DFT results

Within HSE06@PBE, AlBN2 (Cm) is found to have a calculated VBM–CBM gap of 3.26 eV. In the lab, unstrained Li3N (P6/mmm) shows a volume of 11.36 Å³/atom (diffraction). Within PET-MAD-S 1.6 (machine-learned potential), Li3N (P6/mmm) (+1% uniaxial strain along [0001]) is found to have a mean atomic volume of 11.0 A^3/atom. Within MACE-MPA-0 (machine-learned potential), Cr2Te3 (R-3) (-1% biaxial strain in the (11-20) plane) is found to have a strain energy per atom of 1.244 meV per atom and a mean in-plane normal stress in the tension-positive convention of -0.781 GPa. ordered Cs₀.₅K₀.₅ (Pm3̄m) (under biaxial strain of -1% in the (001) plane) was studied in WC, where its near-Fermi-level density of states (DOS, window half-width ≈ 0.2 eV) equals 0.989 states/eV per atom, its mean Fermi velocity ⟨v_F⟩ equals 4.368 10⁵ m/s, its strain energy per atom equals -0.030 meV per atom and its mean in-plane normal stress in the tension-positive convention equals -0.001 GPa. Within DFT (PBEsol), YScAlN₃ (I4mm) (remark: doubtful: the gap is so narrow that the bands may be inverted) is found to have an electron effective mass m* of 0.18 m_0. NiAu₂AgSn₄ (P2/m) was studied in DFT (PBE), where its mean atomic volume equals 22.0 A^3/atom. In the lab, SiO2 (P42/mnm) shows an optical gap of 8.75 eV (single crystal, 290 K, optical absorption threshold). Within PBE+D3, silicon dioxide (Ima2) is found to have a calculated smallest direct gap of 5.889 eV. α-PbO2-type magnesium dihydride (under biaxial strain of -1% in the (001) plane) was studied in TPSS, where its calculated VBM–CBM gap equals 4.03 eV. SnSi5C6 (P3m1) was studied in GFN1-xTB (tight binding), where its hole effective mass (harmonic mean over directions) equals 1.555 m_0. AlB₃As₄ (P4̄3m) (under biaxial strain of -4.5% in the (001) plane) was studied in HSE06 hybrid DFT, where its calculated smallest direct gap equals 1.133 eV. Measurements on MgSnO3 (phase not stated) find an optical gap of 3.38 eV (film, direct allowed, spray-deposited from 1:1 Mg:Sn solution, annealed at 500 C, Tauc plot). ilmenite-type magnesium metastannate was studied in HSEsol, where its calculated VBM–CBM gap equals 4.37 eV. Within LAK, hcp Ir (P63/mmc) (-1% biaxial strain in the (0001) plane) is found to have a near-Fermi-level density of states (DOS, window half-width ≈ 0.2 eV) of 1.153 states/eV per atom, a strain energy per atom of 5.455 meV per atom and a mean in-plane normal stress in the tension-positive convention of -5.732 GPa. Within HSEsol, rock-salt MgS (Fm-3m) (-1.5% uniaxial strain along [001], other dimensions held) is found to have a calculated smallest direct gap of 4.960 eV. Within r2SCAN meta-GGA, In₂GaSb₃ (P3m1) (remark: doubtful: it includes the strain energy of another functional's geometry) is found to have an enthalpy of formation of -0.22 eV per atom. Within PET-OMat-S (machine-learned potential), HfMoN₂ (P3̄m1) (under biaxial strain of +0.8% in the (101̄0) plane) is found to have a mean atomic volume of 11.1 A^3/atom. Within PET-MAD-S 1.6 (machine-learned potential), TaW (P2/m) (-0.5% uniaxial strain along [100]) is found to have a mean atomic volume of 16.9 A^3/atom. KFe₂Hg₉ (P6/mmm) was studied in MACE-MPA-0 (machine-learned potential), where its G_H equals 7.74 GPa, its aggregate Young's modulus Y (VRH) equals 21.20 GPa, its elastic stiffness constant C11 equals 44.46 GPa, its elastic stiffness constant C12 equals 35.19 GPa, its elastic stiffness constant C13 equals 17.93 GPa and its elastic stiffness constant C33 equals 28.82 GPa. LiNbO3-type magnesium metasilicate (under biaxial strain of -2.4% in the (0001) plane) was studied in DFT (PBE), where its electron effective mass m* equals 0.45 m_0. Within r2SCAN meta-GGA, BaAl2HfO6 (I-42m) is found to have a hole effective mass (harmonic mean over directions) of 1.023 m_0. In the lab, unstrained In2Ge2O7 (C2/m) shows a band gap of 4.43 eV. thortveitite-type In2Ge2O7 (C2/m) (+1.6% uniaxial strain along [100], other dimensions held) was studied in rev-vdW-DF2, where its calculated smallest direct gap equals 1.630 eV. Mg₃Pb₃Zn₂S₈ (C2/m) was studied in r2SCAN meta-GGA, where its calculated VBM–CBM gap equals 1.28 eV. When SiC (cubic, F-43m) is measured, the smallest direct gap is 6.0 eV (300 K). Within DFT (PBE), 4H-carborundum (P6₃mc) is found to have a calculated smallest direct gap of 3.340 eV. ordered GeS₀.₂₅Te₀.₇₅ (Pm) (under biaxial strain of +4.5% in the (010) plane) was studied in GW (G0W0 from PBE) (remark: doubtful: the cells may differ in a second way, such as a distortion that only some of them made, so their differences needn't come from the stated change), where its calculated VBM–CBM gap equals 0.53 eV. NaYV₂O₆ (Pmn2₁) was studied in PBE+U, where its magnetic moment equals 0.00 μB per atom.